DFT results

formula; space group; case; theory; remark; result; expt.
CoCuAl(110); F-43m; 9.8 Å film; PBE; doubtful: the cells may differ in a second way, such as a distortion that only some of them made, so their differences needn't come from the stated change; "near-Fermi-level density of states (DOS, window half-width ≈ 0.2 eV) 1.012 states/eV per atom; DOS spin polarization near EF -44.05 %; maximum spin magnetic moment on a single atom 1.307 Bohr magnetons"; -
ordered PtSi0.5Ge0.5(010); Pmc2_1; 12.2 Å film; PBE; -; near-Fermi-level density of states (DOS, window half-width ≈ 0.2 eV) 0.479 states/eV per atom; -
AuS; -; slab cut parallel to the (10-10) plane, about 10 Å thick, with Te for the outermost S; revPBE; -; near-Fermi-level density of states (DOS, window half-width ≈ 0.2 eV) 0.888 states/eV per atom; -
LiRuGa2; Fm-3m; (110) surface, 10.7 Å film; PBE; -; near-Fermi-level density of states (DOS, window half-width ≈ 0.2 eV) 0.466 states/eV per atom; -
Cu2Sb-type MnAlGe(100); P4/nmm; 9.6 Å film; r2SCAN; -; "near-Fermi-level density of states (DOS, window half-width ≈ 0.2 eV) 0.391 states/eV per atom; DOS spin polarization near EF -29.29 %; maximum spin magnetic moment on a single atom 3.220 Bohr magnetons"; -
rutile-type PdF2; P4_2/mnm; -; PBEsol; -; near-Fermi-level density of states (DOS, window half-width ≈ 0.2 eV) 0.761 states/eV per atom; -
Co2ZrSi2(100); I4/mmm; 5.6 Å film; PBEsol; -; near-Fermi-level density of states (DOS, window half-width ≈ 0.2 eV) 1.038 states/eV per atom; -
FeNbSe4; Cm; -; PBEsol; -; near-Fermi-level density of states (DOS, window half-width ≈ 0.2 eV) 0.323 states/eV per atom; -
Mn3As2; C2/m; -; r2SCAN; -; "near-Fermi-level density of states (DOS, window half-width ≈ 0.2 eV) 0.553 states/eV per atom; DOS spin polarization near EF 10.62 %; maximum spin magnetic moment on a single atom 3.277 Bohr magnetons"; ordered moment = 4.48 μB (for Mn, give or take 0.13, the largest of four Mn sites, at 3 K, by neutron diffraction, on a powder)
Y2AlSnGe2; -; (100) film, about 10 Å thick (on the ordered crystal's own axes), with La for the outermost Y; PBE; doubtful; near-Fermi-level density of states (DOS, window half-width ≈ 0.2 eV) 0.508 states/eV per atom; -
RuFeCoSi; F-43m; -; PBE; -; "near-Fermi-level density of states (DOS, window half-width ≈ 0.2 eV) 0.527 states/eV per atom; average Fermi velocity 3.068 10⁵ m/s; DOS spin polarization near EF -39.86 %; maximum spin magnetic moment on a single atom 2.736 Bohr magnetons"; -
BaMnAu2; P4/mmm; (110) surface, 9.7 Å film; PBE; -; "near-Fermi-level density of states (DOS, window half-width ≈ 0.2 eV) 0.675 states/eV per atom; DOS spin polarization near EF -33.00 %; maximum spin magnetic moment on a single atom 4.082 Bohr magnetons"; -
CaPd2Ge2; I4/mmm; -; LDA; -; near-Fermi-level density of states (DOS, window half-width ≈ 0.2 eV) 0.536 states/eV per atom; -
TiCu(110); P4/mmm; 9.3 Å film; PBE; -; near-Fermi-level density of states (DOS, window half-width ≈ 0.2 eV) 1.403 states/eV per atom; -
Si3CGe2(11-20); P3m1; 7.3 Å film; PBEsol; -; near-Fermi-level density of states (DOS, window half-width ≈ 0.2 eV) 0.231 states/eV per atom; -
1T-TaS2; -; nanosheet, 2 layers; r2SCAN+D3(BJ); -; near-Fermi-level density of states (DOS, window half-width ≈ 0.2 eV) 0.512 states/eV per atom; -
ZrNbP; Pnma; (001) surface, 4.1 Å film; PBEsol; -; near-Fermi-level density of states (DOS, window half-width ≈ 0.2 eV) 0.807 states/eV per atom; -
In2AlNSb2; P3m1; -; optB88-vdW; -; near-Fermi-level density of states (DOS, window half-width ≈ 0.2 eV) 0.210 states/eV per atom; -
CoAg; P-6m2; (11-20) surface, 6.7 Å film; r2SCAN; -; "near-Fermi-level density of states (DOS, window half-width ≈ 0.2 eV) 0.553 states/eV per atom; DOS spin polarization near EF -35.25 %; maximum spin magnetic moment on a single atom 2.006 Bohr magnetons"; -
MoGeSi; I4mm; (100) surface, 4.9 Å film; PBEsol; -; near-Fermi-level density of states (DOS, window half-width ≈ 0.2 eV) 0.606 states/eV per atom; -
PdTa2S2Se4; Cm; -; r2SCAN+rVV10; -; near-Fermi-level density of states (DOS, window half-width ≈ 0.2 eV) 0.128 states/eV per atom; -
MnP-type NiGe; -; -; PBE; -; near-Fermi-level density of states (DOS, window half-width ≈ 0.2 eV) 0.299 states/eV per atom; -
delta-AuSn; P63/mmc; (10-10) surface, 11.5 Å film; PBE; -; near-Fermi-level density of states (DOS, window half-width ≈ 0.2 eV) 0.524 states/eV per atom; -
MnFe; Pm-3m; -; PBEsol; -; "near-Fermi-level density of states (DOS, window half-width ≈ 0.2 eV) 1.137 states/eV per atom; average Fermi velocity 3.124 10⁵ m/s; DOS spin polarization near EF 50.54 %; maximum spin magnetic moment on a single atom 1.622 Bohr magnetons"; -
WRu3; P6_3/mmc; -; LDA; -; near-Fermi-level density of states (DOS, window half-width ≈ 0.2 eV) 1.007 states/eV per atom; -
NiCu2; Immm; -; PBE; doubtful; near-Fermi-level density of states (DOS, window half-width ≈ 0.2 eV) 0.560 states/eV per atom; -
Ti2MoAl; Fm-3m; -; PBE; -; "near-Fermi-level density of states (DOS, window half-width ≈ 0.2 eV) 0.705 states/eV per atom; average Fermi velocity 3.163 10⁵ m/s"; -
theta-TaN; P-6m2; (11-20) surface, 8.9 Å film; PBE; -; near-Fermi-level density of states (DOS, window half-width ≈ 0.2 eV) 0.521 states/eV per atom; -
Fe3Co2Ni(010); Cmmm; 5.8 Å film; r2SCAN+rVV10; -; "near-Fermi-level density of states (DOS, window half-width ≈ 0.2 eV) 0.800 states/eV per atom; DOS spin polarization near EF -71.22 %; maximum spin magnetic moment on a single atom 3.141 Bohr magnetons"; -
AuCu3; -; slab cut parallel to the (111) plane, about 11 Å thick; PBEsol; -; near-Fermi-level density of states (DOS, window half-width ≈ 0.2 eV) 0.365 states/eV per atom; -
TaW3(010); Cmmm; 4.5 Å film; PBEsol; -; near-Fermi-level density of states (DOS, window half-width ≈ 0.2 eV) 1.174 states/eV per atom; -
ordered Hf0.25Zr0.75(11-20); P-6m2; 7.9 Å film; r2SCAN; -; near-Fermi-level density of states (DOS, window half-width ≈ 0.2 eV) 0.778 states/eV per atom; -